Computed values

[DFT-r2SCAN] trigonal CsYCdCl6 (P312): K0 = 15 GPa
[DFT-PBEsol] orthorhombic TiBi2Sb (Cmc2_1), keeping the HfBi2Sb lattice: K0 = 54 GPa
[PET-OMat-S (machine-learned potential)] rhombohedral CaSnCl6 (R-3), keeping the CaTiCl6 lattice: K0 = 22 GPa
[PET-OMAD-S (machine-learned potential)] rhombohedral Sc3Y2Al2N7 (R3m): K0 = 195 GPa
[PET-OMat-S (machine-learned potential)] tetragonal LaNi2GeSb (P4/nmm): K0 = 103 GPa
[DFT (LDA)] trigonal BaSrLi2P2 (P-3m1): K0 = 50 GPa
[MACE-MPA-0 (machine-learned potential)] CsLiIn4Bi2 (P3m1): K0 = 15 GPa
[DFT-r2SCAN] tetragonal Sc2Rh4CdAl (P4/mmm): K0 = 166 GPa
[PET-MAD-S 1.6 (machine-learned potential)] Ti2Nb3Ru5 (P4/mmm): K0 = 177 GPa
[PET-OMat-S (machine-learned potential)] ZrSiC2 (P63mc): K0 = 153 GPa
[SevenNet-l3i5 (machine-learned potential)] Sr3Ga2Cu2O5Se2 (I4/mmm): K0 = 83 GPa
[SevenNet-l3i5 (machine-learned potential)] cubic Nb2AlMo (Fm-3m): K0 = 190 GPa
[DFT-HSE06] alpha-niobium(IV) oxide: K0 = 243 GPa [lab value: bulk modulus = 236 GPa (distorted rutile (alpha), single crystal, ultrasonic measurements)]
[PET-OMat-S (machine-learned potential)] orthorhombic Pt6Cu2Zn (Fmmm), keeping the Au6Cu2Zn lattice: K0 = 114 GPa
[MACE-MPA-0 (machine-learned potential)] ZrNbFe2Ir2Ga2 (P-4m2): K0 = 182 GPa
[MACE-MPA-0 (machine-learned potential)] monoclinic Cr2TaNbC4 (P2/m): K0 = 277 GPa
[DFT-PBEsol] cubic InV4Cu3O12 (Im-3): K0 = 229 GPa
[PET-OMAD-S (machine-learned potential)] Cu3NbSe4 (I-42m): K0 = 75 GPa
[DFT-r2SCAN] hexagonal Mo3Ru2Ni (P-6m2): K0 = 275 GPa
[DFT-PBEsol] trigonal In3AlNP3 (P3m1): K0 = 80 GPa
[DFT-r2SCAN] trigonal NiIr2Si2 (P-3m1), keeping the RuIr2Si2 lattice: K0 = 184 GPa
[DFT-PBEsol] FeCo2Al3 (I4/mmm): K0 = 195 GPa
[EAM (force field)] rhombohedral Fe5Co2Pt (R3m): K0 = 218 GPa
[PET-OMat-S (machine-learned potential)] monoclinic CoPd2Ni6 (C2/m): K0 = 184 GPa
[DFT-HSE06] rhombohedral CaInBr3 (R3m): K0 = 17 GPa
[MACE-MPA-0 (machine-learned potential)] UAg2Si2 (I4/mmm): K0 = 109 GPa
[MACE-MPA-0 (machine-learned potential)] C15 PuNi2 (Fd-3m) (remark: doubtful: the cell is unstable against strain in DFT): K0 = 142 GPa
[PET-MAD-S 1.6 (machine-learned potential)] YGe3 (Cmcm): K0 = 77 GPa
[PET-MAD-S 1.6 (machine-learned potential)] orthorhombic K2Au2HfTe4 (C222): K0 = 26 GPa
[DFT-r2SCAN] monoclinic Au2HgSiS3Se (Cm), keeping the Ag2HgSiS3Se lattice: K0 = 39 GPa
[MACE-MPA-0 (machine-learned potential)] rhombohedral LiSmS2 (R-3m): K0 = 44 GPa
[MACE-MPA-0 (machine-learned potential)] rhombohedral SnPd3Te6 (R3m): K0 = 43 GPa